Computed values

TiNbSiGe (Pmm2), +1% biaxial strain in the (001) plane by r2SCAN => volume 16.0 Å³ per atom
Sn2SSe3 (P-3m1) by r²SCAN+D3(BJ) => volume 25.4 Å³ per atom
trigonal N<sub>2</sub>PbZr (P3m1, No. 156), P = 3 GPa by LDA => volume 18.0 Å³ per atom
hexagonal Sn (P6<sub>3</sub>/mmc, No. 194), (11-20) biaxial strain, ε = -0.8% by PET-MAD-S 1.6 (machine-learned potential) => volume 35.2 Å³ per atom [experimental value: unstrained Sn (I41/amd): volume 27.06 Å³/atom (298 K, diffraction)]
G-phase Fe<sub>16</sub>Si<sub>7</sub>Ta<sub>6</sub> (Fm-3m, No. 225) by PBE => volume 12.1 Å³ per atom
wurtzite HgSe (P6<sub>3</sub>mc, No. 186) by MACE-MPA-0+D3(BJ) (machine-learned potential) => volume 29.7 Å³ per atom [experimental value: HgSe (F-43m): volume 28.07 Å³/atom (diffraction)]
Fe6Co2PtNi3 (Pm) by SevenNet-0 (machine-learned potential) => volume 11.8 Å³ per atom
monoclinic MgO<sub>6</sub>Si<sub>2</sub>Zn (C2/c, No. 15) by PBEsol => volume 10.9 Å³ per atom
orthorhombic Ge<sub>4</sub>Mo<sub>2</sub>Si<sub>4</sub>TaW (Imm2, No. 44), P = 10 GPa by PBE => volume 14.1 Å³ per atom
Al2S3 (R-3c), +3% biaxial strain in the (0001) plane by PET-MAD-S 1.6 (machine-learned potential) => volume 18.0 Å³ per atom
trigonal MoS<sub>4</sub>Se<sub>4</sub>W<sub>3</sub> (P3m1, No. 156), uniaxial [1-100] strain of -1.2% by PBE+D3(BJ) => volume 18.4 Å³ per atom
AlBMo MAB phase (Cmcm, No. 63) by r2SCAN => volume 11.6 Å³ per atom [experimental value: volume 11.61 Å³/atom (diffraction)]
triclinic Li<sub>4</sub>O<sub>5</sub>Te (P-1, No. 2), (010) biaxial strain, ε = -3% by PBEsol => volume 8.8 Å³ per atom [experimental value: unstrained Li4O5Te (P-1): volume 9.12 Å³/atom (diffraction)]
tetragonal NbO<sub>6</sub>Sr<sub>2</sub>Ti (P4/mmm, No. 123), (001) biaxial strain, ε = +2.25% by PBE => volume 13.3 Å³ per atom
orthorhombic O<sub>6</sub>Si<sub>2</sub>Zr (C222, No. 21), (010) biaxial strain, ε = +3% by rigid-ion Morse (force field) => volume 18.0 Å³ per atom
tetragonal Au<sub>2</sub>NiO<sub>4</sub> (I4<sub>1</sub>/a, No. 88), (001) biaxial strain, ε = -1% by MACE-MPA-0 (machine-learned potential) (remark: doubtful: it relaxed to a cell whose proportions differ from the given one's by over 8%) => volume 12.1 Å³ per atom
monoclinic HfK<sub>2</sub>MgO<sub>4</sub> (C2/m, No. 12) by PBEsol => volume 13.4 Å³ per atom
trigonal C<sub>3</sub>GePb<sub>4</sub> (P3m1, No. 156) by rVV10 => volume 22.9 Å³ per atom
tetragonal BLiO<sub>4</sub>Pb (I-4, No. 82) by PBE => volume 12.2 Å³ per atom
InGa2AlO6 (R3) by SevenNet-l3i5 (machine-learned potential) => volume 10.4 Å³ per atom
monoclinic AlGa<sub>3</sub>O<sub>6</sub> (Cm, No. 8), (001) biaxial strain, ε = +0.8% by GFN1-xTB (tight binding) => volume 11.2 Å³ per atom
rhombohedral GaMnOsPt (R3m, No. 160), uniaxial [0001] strain of +4.5% by PBE => volume 14.6 Å³ per atom
rutile O<sub>2</sub>V (P4<sub>2</sub>/mnm, No. 136) by PBE => volume 9.9 Å³ per atom [experimental value: volume 9.77 Å³/atom (diffraction)]
monoclinic AgCd<sub>2</sub>GaO<sub>4</sub> (P2/m, No. 10) by PBEsol => volume 12.3 Å³ per atom
4H-CSi by SevenNet-l3i5+D3(BJ) (machine-learned potential) => volume 10.3 Å³ per atom [experimental value: CSi (R3m): volume 10.36 Å³/atom (diffraction)]
HfTaN2 (P-6m2) by PET-OMAD-S (machine-learned potential) => volume 10.9 Å³ per atom
orthorhombic AsNi<sub>2</sub>P (Amm2, No. 38) by PBEsol => volume 13.0 Å³ per atom
ScBi2FeO6 (R3), -1.2% uniaxial strain along [0001] by MACE-MPA-0 (machine-learned potential) => volume 13.6 Å³ per atom
rhombohedral Hf<sub>2</sub>N<sub>5</sub>Ti<sub>2</sub>Zr (R3m, No. 160) by r2SCAN => volume 10.9 Å³ per atom
trigonal O<sub>6</sub>Sn<sub>2</sub>Th (P-31m, No. 162) by r2SCAN => volume 13.9 Å³ per atom
MgZn3O4 (P-4m2), +1.5% uniaxial strain along [110] by r²SCAN+rVV10 => volume 11.7 Å³ per atom
rhombohedral BaFe<sub>2</sub>O<sub>6</sub>Zr (R3, No. 146) by PBEsol => volume 12.1 Å³ per atom